Computed values

lead cadmium sulfide PbCd$_{5}$S$_{6}$ (R3, No. 146) | AM05 | cell volume per atom: 26.4 Å3/atom
AlAsGaIn$_{2}$Sb$_{3}$ (P1, No. 1), -2% (001) biaxial strain | PET-MAD-S 1.6 (machine-learned potential) | cell volume per atom: 29.6 Å3/atom
Ge$_{4}$S$_{2}$SeTe (C2/m, No. 12) | DFT (LDA) | cell volume per atom: 20.8 Å3/atom
tantalum tungsten nitride TaWN$_{2}$ (P$\bar{6}$, No. 174) | MS0 | cell volume per atom: 11.1 Å3/atom
ordered In$_{0.5}$Ga$_{0.5}$N (R$\bar{3}$m, No. 166), +1.6% (10$\bar{1}$0) biaxial strain | N12 | cell volume per atom: 11.0 Å3/atom
Ca-La-Pd-Zn compound CaLa$_{3}$Pd$_{2}$Zn$_{4}$ (C2, No. 5) | DFT-r2SCAN | cell volume per atom: 22.7 Å3/atom
BaBeO$_{4}$Si (Cm, No. 8) | DFT-PBEsol | cell volume per atom: 13.6 Å3/atom
alpha-AgGaO2 (R-3m) | OFR2 | cell volume per atom: 11.9 Å3/atom; vs experiment: AgGaO2 (Pna21): volume = 13.59 Å³/atom (293 K, diffraction)
CsRb2Na3P2 (R-3m) | r2SCANh | cell volume per atom: 36.1 Å3/atom
W-Ru-Ir compound WRu$_{2}$Ir (P4/mmm, No. 123) | BEEF-vdW | cell volume per atom: 14.6 Å3/atom
gallium bismuth antimonide Ga$_{4}$BiSb$_{3}$ (I4mm, No. 107) | rVV10 | cell volume per atom: 27.4 Å3/atom
Sr-Mg-Zn-Ga compound SrMgZnGa$_{2}$ (I$\bar{4}$m2, No. 119), +1.5% (110) biaxial strain | HISS | cell volume per atom: 22.7 Å3/atom
Zr-Pt compound ZrPt$_{8}$ (I4/mmm, No. 139) | HISS | cell volume per atom: 15.4 Å3/atom
Ta-Ni compound TaNi$_{3}$ (Pm$\bar{3}$n, No. 223) | PET-OMat-S (machine-learned potential) | cell volume per atom: 12.5 Å3/atom; vs experiment: TaNi3 (Pmmn): volume = 12.34 Å³/atom (diffraction)
lithium cadmium iodide Li$_{2}$CdI$_{4}$ (C2/m, No. 12) | DFT-HSE06 | cell volume per atom: 34.8 Å3/atom
Ga5B3N6As2 (P3m1) | DFT-PBEsol | cell volume per atom: 11.6 Å3/atom
V-Ta compound VTa$_{2}$ (I4/mmm, No. 139) | DFT-PBEsol | cell volume per atom: 16.1 Å3/atom
HfNi2Si2 (I4/mmm), at 20 GPa | r2SCAN-L | cell volume per atom: 12.3 Å3/atom
Ti-Fe-Ni compound Ti$_{4}$FeNi (P4/mmm, No. 123) | DFT-HSE06 | cell volume per atom: 14.2 Å3/atom
PtSSe (C2/m), +2.4% biaxial strain in the (100) plane | r2SCAN+D3(BJ)-ATM+SOC | cell volume per atom: 22.1 Å3/atom
La-Ti-Ni compound LaTiNi$_{2}$ (Amm2, No. 38) | GAM | cell volume per atom: 18.5 Å3/atom
magnesium beryllium tin phosphide MgBeSn$_{2}$P$_{4}$ (I$\bar{4}$, No. 82) | MS1 | cell volume per atom: 22.4 Å3/atom
HfSe$_{3}$TeZr (P3m1, No. 156) | rev-vdW-DF2 | cell volume per atom: 26.6 Å3/atom
ordered Sn$_{0.1}$Ge$_{0.1}$Si$_{0.8}$ (Cm, No. 8) | GFN1-xTB (tight binding) | cell volume per atom: 23.0 Å3/atom